Simulation summary

compound & space group & case & functional & result & measured \\
\hline
MgO$_3$V & R-3 & (10-17) surface & DFT (r2SCAN) & surface energy 1.12 J/m² & - \\
Cu3Sn & P63/mmc & - & r²SCAN+rVV10 & shear modulus 49 GPa; Young's modulus 131 GPa & Cu3Sn (Pmmn): shear modulus 41.69 GPa (293 K, from Young's modulus and Poisson's ratio measured in compression); Cu3Sn (orthorhombic, Cmcm): Young's modulus 134 GPa \\